{"formula": "AgHSe", "sg": "Aem2", "case": "+2% biaxial strain in the (100) plane", "xc": "rVV10", "volume [Å^3/atom]": 21.1}
{"formula": "Cd2Nb2O7", "sg": "Fd-3m", "xc": "PET-OMAD-S+D3(BJ) (machine-learned potential)", "volume [Å^3/atom]": 12.5, "measured": "volume = 12.67 Å³/atom (diffraction)"}
{"formula": "tetragonal LuRuIn₅", "sg": "P4/mmm", "xc": "HSE06", "volume [Å^3/atom]": 22.5}
{"formula": "K2LiBi", "sg": "Cmcm", "xc": "r2SCAN", "volume [Å^3/atom]": 37.4}
{"formula": "orthorhombic Rh₅Pb₃", "sg": "Cmmm", "xc": "N12", "volume [Å^3/atom]": 17.0}
{"formula": "tetragonal Hf₂NbSb", "sg": "P4/mmm", "xc": "MS1", "volume [Å^3/atom]": 20.2}
{"formula": "rhombohedral In₃Al₄Sb₇", "sg": "R3m", "xc": "r²SCAN+D3(BJ)-ATM", "volume [Å^3/atom]": 31.4}
{"formula": "tetragonal KLiSe", "sg": "P4/nmm", "xc": "LDA", "volume [Å^3/atom]": 22.5, "measured": "volume = 24.62 Å³/atom (diffraction)"}
{"formula": "HfZr2VN4", "sg": "Pmmm", "xc": "PBEsol", "volume [Å^3/atom]": 11.0}
{"formula": "tetragonal Pd₄Mg₃Al", "sg": "I4/mmm", "xc": "PBEsol", "volume [Å^3/atom]": 15.1}
{"formula": "tetragonal Tl₃BiTe₄", "sg": "I4/mmm", "xc": "r²SCAN+SOC", "volume [Å^3/atom]": 33.5}
{"formula": "orthorhombic In₂Te", "sg": "Cmcm", "case": "+2% biaxial strain in the (100) plane", "xc": "HSE06", "volume [Å^3/atom]": 32.1}
{"formula": "B4 MgO", "xc": "r²SCAN-L", "volume [Å^3/atom]": 11.7, "measured": "MgO (Fm-3m): volume = 9.34 Å³/atom (diffraction)"}
{"formula": "trigonal ordered In₀.₅Al₀.₅P₀.₅As₀.₅", "sg": "P3m1", "case": "at 1 GPa", "xc": "PET-MAD-S 1.6 (machine-learned potential)", "volume [Å^3/atom]": 23.9}
{"formula": "C15 HfNi₂", "sg": "Fd3̄m", "xc": "HSE06", "volume [Å^3/atom]": 13.6, "measured": "volume = 13.72 Å³/atom (diffraction)"}
{"formula": "Ta2NbMoP4", "sg": "P3m1", "xc": "PBEsol", "volume [Å^3/atom]": 15.1}